Calculations on RaCaSe<sub>2</sub> (No. 166) with PET-MAD-S 1.6 (machine-learned potential) (remark: without LO-TO splitting) yield a highest zone-center phonon of 216 cm-1.
Calculations on Y<sub>3</sub>Cu<sub>3</sub>SiGe<sub>2</sub> (No. 189) with PBEsol (remark: without LO-TO splitting) yield a highest zone-center phonon of 281 cm-1.
Calculations on SrZrCo<sub>2</sub> (No. 123) with HSE12s (remark: doubtful; without LO-TO splitting) yield a highest zone-center phonon of 189 cm-1.
Calculations on orthorhombic LaTaO<sub>4</sub> (biaxial ε<sub>∥</sub> = +1.5%, (100) plane) with PBEsol (remark: without LO-TO splitting) yield a highest zone-center phonon of 808 cm-1. In the lab, unstrained LaTaO4 (P21/c) shows a highest zone-centre phonon of 832 cm⁻¹ (polycrystal, 97.5% dense, infrared reflectivity fit).
With PBEsol, we obtain for InAl3SbAs3 (P3m1) (+3% biaxial strain in the (10-10) plane) (remark: without LO-TO splitting) a highest zone-center phonon of 342 cm-1.
With r2SCAN, we obtain for Mg<sub>2</sub>Zn<sub>2</sub>STe<sub>3</sub> (No. 25) (+3% strain along the [100] axis, no transverse cell relaxation) (remark: without LO-TO splitting) a highest zone-center phonon of 329 cm-1.
Calculations on NaH<sub>2</sub>N (No. 113) (biaxial ε<sub>∥</sub> = -1%, (001) plane) with r2SCAN+D3(BJ) (remark: without LO-TO splitting) yield a highest zone-center phonon of 3390 cm-1. Measurements on unstrained NaH2N (Fddd) find a highest zone-centre phonon of 3258 cm⁻¹ (powder, 295 K, Raman spectroscopy).
Calculations on In<sub>2</sub>Al<sub>2</sub>N<sub>3</sub>P (No. 156) with r2SCAN (remark: without LO-TO splitting) yield a highest zone-center phonon of 749 cm-1.
Calculations on NiCu<sub>3</sub>Mg<sub>2</sub> (No. 164) (at the lattice parameters of NiCu<sub>3</sub>Al<sub>2</sub>) with HSE06 (remark: without LO-TO splitting) yield a highest zone-center phonon of 323 cm-1.
Calculations on Ar (No. 223) with rVV10 (remark: without LO-TO splitting) yield a highest zone-center phonon of 123 cm-1.
With HSE06, we obtain for Zr<sub>2</sub>AgZn (No. 123) (remark: without LO-TO splitting) a highest zone-center phonon of 180 cm-1.
Calculations on Sr3CaCu2 (P4/mmm) with SevenNet-0 (machine-learned potential) (remark: without LO-TO splitting) yield a highest zone-center phonon of 122 cm-1.